ordered Ta1.5Nb0.5Rh2In in Amm2 | HSE06 | volume: 16.8 Å^3/atom
La2AuCu in Pm | LDA | volume: 24.6 Å^3/atom
cubic cadmium selenide in F-43m, +1% uniaxial strain along [110] | PBEsol | volume: 28.3 Å^3/atom; vs experiment: unstrained CdSe (P63mc): volume = 28.05 Å³/atom (diffraction)
RuNi2Zn3 in P4/mmm | MACE-MPA-0 (machine-learned potential) | volume: 12.7 Å^3/atom
4H-Au in P63/mmc, started as P63/mmc | r²SCAN | volume: 17.6 Å^3/atom; vs experiment: Au (Fm-3m): volume = 16.88 Å³/atom (293 K, diffraction)
PbCdSn2Se4 in P2/m | PET-OMAD-S (machine-learned potential) | volume: 25.9 Å^3/atom
LuCuO2 in R-3m | SevenNet-0 (machine-learned potential) | volume: 14.6 Å^3/atom
CdPt5P in P4/mmm | TM | volume: 15.5 Å^3/atom
Ba2Sn3O8 in C2/m, -0.75% biaxial strain in the (001) plane | rigid-ion Morse (force field) | volume: 16.2 Å^3/atom
AlB2N3 in P3m1 | r²SCAN | volume: 7.4 Å^3/atom
K2HfWO6 in Fm-3m | r2SCAN50 | volume: 12.5 Å^3/atom
LaSnO in P4/nmm | MACE-MPA-0 (machine-learned potential) | volume: 23.1 Å^3/atom